Ca3MnGe2O8 (space group C2/c) by r²SCAN -> magnetization M 0.36 Bohr magnetons per atom
L10 AuCu (space group #123), at 6 GPa by GGA-PBE -> cell parameter a 2.843 Å, unit-cell parameter c 3.572 Å, theoretical density 14.98 g/cm3, average nearest-neighbor distance 2.689 Å, shortest Au–neighbor distance in the first coordination shell 2.689 Å, maximum first-shell bond length around gold 2.843 Å; vs lab value: AuCu (tetra-auricupride, P4/mmm) at ambient pressure: density = 15.03 g/cm³; AuCu (P4/mmm) at ambient pressure: a = 2.8, c = 3.67 Å (diffraction)
AlB3N2P2 (space group #25) by GFN1-xTB (tight binding) -> volume 14.4 Å3/atom
NaCl-type SnSe by GGA-PBEsol -> E_form -0.45 eV/atom; vs lab value: SnSe (Pnma): formation enthalpy = -88.7 kJ/mol, or -0.45966 eV/atom
CdHgSeTe (space group #160), at 3 GPa by r²SCAN -> volume 30.3 Å3/atom
HfNb3O8 (space group #47) by r²SCAN -> density of states within about 0.4 eV of the Fermi energy 0.410 states/eV per atom
MgZn5O6 (space group #156) by rigid-ion Morse (force field) -> volume 11.7 Å3/atom
SnSi5Ge6 (space group #115), under +1.12% shear between [110] and [001] by GLLB-SC -> directionally averaged hole effective mass (harmonic mean) 0.126 m₀
CsFeNb2O7 (space group Pmc21) by PBE+U -> magnetization M 0.00 Bohr magnetons per atom
CdZn2Te3 (space group P3m1) by Stillinger-Weber (force field) -> volume 30.1 Å3/atom
BaCdOS (space group #63) by r2SCAN+D3(BJ)-ATM -> mean clamped-ion dielectric constant 4.971, static refractive index n(0) averaged over directions 2.230
Hf5ZrCN5 (space group #156), at 8 GPa by GGA-PBE -> volume 11.6 Å3/atom
eta2-AlCu (space group C2/m), +2.4% biaxial strain in the (100) plane by r²SCAN -> density of states within about 0.2 eV of the Fermi energy 0.207 states/eV per atom
Zr2TaMoC4 (space group #12), (100) in-plane biaxial strain of -3% by RPBE -> calculated bandgap 0.00 eV
Al6Se5S, sheet by GGA-PBEsol -> ionization energy 5.94 eV
InGa3N2Sb2 (space group #8) by MACE-MPA-0 (machine-learned potential) -> wavenumber of the lowest-lying optical phonon at the Brillouin zone centre (negative if imaginary) 23.48 cm⁻¹
Mg4SnSiO8 (space group #216) by HSE06@PBE -> calculated bandgap 5.04 eV
ZnSiH6 (space group Imma) by PET-OMat-S (machine-learned potential) -> volume 12.1 Å3/atom
MgZnO2 (space group #123), (001) in-plane biaxial strain of -1.5% by PET-OMat-S+D3(BJ) (machine-learned potential) -> wavenumber of the lowest-lying optical phonon at the Brillouin zone centre (negative if imaginary) 190.8 cm⁻¹
Hf6BiSb (space group P-6m2) by RPBE -> volume 22.9 Å3/atom
ScNbO4 (space group Cmmm), -1.5% uniaxial strain along [010] by GGA-PBE -> maximum first-shell bond length around oxygen 2.131 Å, mean lateral strain ε_lat 0.194 %
Ca3Mg3Gd2 (space group R-3m) by GGA-PBEsol (remark: doubtful) -> density of states within about 0.2 eV of the Fermi energy 1.571 states/eV per atom, spin polarization near the Fermi level -28.62 %
CoNiAl (space group #107), +3% [110] uniaxial strain by GGA-PBEsol -> magnetization M 0.41 Bohr magnetons per atom
W2MoSi6 (space group C222), +1.6% biaxial strain in the (100) plane by MACE-MPA-0 (machine-learned potential) -> wavenumber of the lowest-lying optical phonon at the Brillouin zone centre (negative if imaginary) 116.3 cm⁻¹